DFT results

Calculations on the (100) ordered PdGe₀.₅Si₀.₅ surface (Pmn2₁, no. 31) (3.5 Å thick film) with GGA-PBE yield a work function Φ of 4.85 eV. With GGA-PBEsol, we obtain for neutral Hf on the Ta site (Hf_Ta) in HfTaNbC₃ (Imm2, no. 44) (30-atom cell, chemical potentials of the pure elements) an E_f of -0.72 eV. Calculations on a sheet of rhombohedral Bi2Se3 (R-3m) (1 layer) with PET-OMat-S+D3(BJ) (machine-learned potential) yield an energy of cleavage of 0.36 J m-2. Calculations on the neutral F interstitial (Fᵢ) in MgMn₄O₆ (P-1, no. 2) (cell size N_atoms = 33) with LDA yield a total spin magnetic moment of the cell of 5 μ_B and a highest spin magnetic moment among all atomic sites of 4.522 μ_B. Calculations on Mn substituting for Ti (Mn_Ti) (6-fold site) in Ti₂NbCAs₂ (P3m1, no. 156) (1 of 8 replaced) with GGA-PBEsol yield an electronic DOS in a window of about ±0.4 eV centered on the Fermi energy of 0.581 states/eV per atom. As measured, bulk SiO2 (quartz, P3121) has a band gap of 9.0 eV (approximate). With LDA, we obtain for the (0001) alpha-quartz SiO₂ surface (5.5 Å thick film) a computed band-gap energy of 3.45 eV. Calculations on MgCd₂ZnS₄ (Cm, no. 8) with GGA-PBEsol yield an electron effective mass of 0.17 mₑ. Calculations on a two-dimensional (2D) nanosheet of ordered InSe₀.₅S₀.₅ (P3m1, no. 156) (thickness 1 layer) with HSE06@PBE yield a computed band-gap energy of 2.46 eV. Calculations on TaW₆ (C2/m, no. 12) with PET-MAD-S 1.6 (machine-learned potential) yield a polycrystalline shear modulus in the Voigt-Reuss-Hill approximation of 116.6 GPa and an E_VRH of 297.2 GPa. With SevenNet-0+D3(BJ) (machine-learned potential), we obtain for Hg2Zn4Se5Te (P3m1) a polycrystalline shear modulus in the Voigt-Reuss-Hill approximation of 11.40 GPa, an E_VRH of 31.94 GPa, an elastic constant C11 of 65.97 GPa, an elastic constant C12 of 46.89 GPa, an elastic constant C13 of 41.61 GPa and an elastic constant C33 of 92.30 GPa. With GGA-PBEsol, we obtain for the (010) Si₂GeN₄ surface (P2₁/m, no. 11) (7.5 Å thick film) an ionization energy of 6.00 eV. Calculations on a neutral Mo-on-W antisite in NbW2MoSe8 (P-6m2) (36-atom cell) with r2SCAN+D3(BJ) yield an average outward displacement of the defect's nearest neighbors of 0.001 angstrom and a max. displacement of host atoms of 0.006 angstrom. Calculations on GaAlO₃ (R3c, no. 161) with LDA yield a lattice constant a of 4.851 angstrom and a unit-cell edge length c of 13.09 angstrom. Calculations on As substituting for S (As_S) (next to 3 Sn) in TiSnS₂Se₂ (P3m1, no. 156) (1 of 8 replaced) with PBE0 (remark: doubtful) yield a computed largest Eg near the Fermi energy of 0.389 eV, a total spin magnetic moment of the cell of 1 μ_B and a highest spin magnetic moment among all atomic sites of 0.249 μ_B. With GFN1-xTB (tight binding), we obtain for neutral Si on the Ta site (Si_Ta) in TaSi₅C₆ (P3m1, no. 156) (cell size N_atoms = 48) an electronic DOS in a window of about ±0.4 eV centered on the Fermi energy of 0.142 states/eV per atom. Calculations on InAlAsSb (R3m) with PET-OMat-S (machine-learned potential) yield a volume per atom of 29.8 Å3/atom. Calculations on a two-dimensional (2D) nanosheet of SnSb₂Te₄ (R-3m, no. 166) (thickness 1 layer) with LDA yield a computed band-gap energy of 0.57 eV. Calculations on a neutral Ba vacancy (site 2 of 2) in Ba3Hf2TiO9 (P-3m1) (30-atom cell) with GGA-PBEsol yield an average outward displacement of the defect's nearest neighbors of 0.034 angstrom and a max. displacement of host atoms of 0.125 angstrom. Calculations on CoSnO₃ (R-3, no. 148) with revTPSS yield a net magnetic moment μ of 0.60 μB per atom. With r²SCAN, we obtain for Y₃BiCl₁₂ (Im-3m, no. 229) (remark: doubtful: the cell and its end members may not have kept one structure) a ΔE_mix vs. Pm-3m BiCl₃ and Pm-3m YCl₃ of 9.404 meV/atom. Calculations on Cd3F2Br2Cl2 (Fmmm) with GGA-PBE yield a ΔE_mix vs. I4/mmm Cd₃F₂Br₄ and I4/mmm Cd₃F₂Cl₄ of -0.846 meV/atom. Calculations on the (001) ordered Ge₀.₂₅Si₀.₇₅O₂ surface (Immm, no. 71) (9.2 Å thick film) with GGA-PBE yield an ionization energy of 7.48 eV. With PET-OMat-S (machine-learned potential), we obtain for ordered Na₀.₅Li₀.₅Se (P3m1, no. 156) a highest Gamma-point phonon wavenumber of the calculated cell of 248.0 cm^-1. In the lab, Na2SiO3 (Cmc21) shows a formation enthalpy of -1554.9 kJ/mol, or -2.6859 eV/atom (298 K). With LDA, we obtain for Na₂SiO₃ (Cmc2₁, no. 36) (remark: doubtful: it includes the strain energy of another functional's geometry) a formation enthalpy of -2.63 eV/atom. Calculations on a neutral O vacancy (site 2 of 3) in Sn3GeO8 (Immm) (24-atom cell) with HSE06@PBE yield a computed largest Eg near the Fermi energy of 2.681 eV and a computed E_LUMO − E_HOMO of 2.681 eV. With MACE-MPA-0 (machine-learned potential), we obtain for Sb substituting for Al (Sb_Al) in La₃AlC (Pm-3m, no. 221) (1 of 8 replaced) an energy of substitution of -2.07 eV. Calculations on Zr8C7N (Fm-3m) with GGA-PBE yield an electronic DOS in a window of about ±0.4 eV centered on the Fermi energy of 0.172 states/eV per atom and a ΔE_mix vs. Fm-3m ZrN and Fm-3m ZrC of -24.96 meV/atom. With GGA-PBE, we obtain for Ti2PBr (P-6m2) a formation enthalpy of -0.86 eV/atom. With PBE+D3(BJ), we obtain for BiNbC₂ (R3m, no. 160) a hole eff. mass (directional harmonic avg.) of 0.594 mₑ. Experimentally, Fe2P (P-62m) has an ordered moment of 1.7 μB (single crystal, for Fe, 77 K, polarized neutron diffraction at liquid-nitrogen temperature). Calculations on Fe2P (P-62m) with GGA-PBEsol yield an electronic DOS in a window of about ±0.4 eV centered on the Fermi energy of 0.982 states/eV per atom, a degree of spin polarisation around EF of -49.21 % and a highest spin magnetic moment among all atomic sites of 2.142 μ_B. With GGA-PBEsol, we obtain for the (11-20) HgCdSTe surface (R3m, no. 160) (6.6 Å thick film) an average nearest-neighbour interatomic distance of 2.567 angstrom, a film thickness t from the outermost nuclear positions of 5.066 angstrom and a minimum interatomic distance of 2.473 angstrom. With r²SCAN, we obtain for In substituting for Sn (In_Sn) (next to 4 Sn) in ordered Sn₀.₅Ge₀.₃Si₀.₂ (Cm, no. 8) (1 of 15 replaced) an electronic DOS in a window of about ±0.4 eV centered on the Fermi energy of 0.106 states/eV per atom.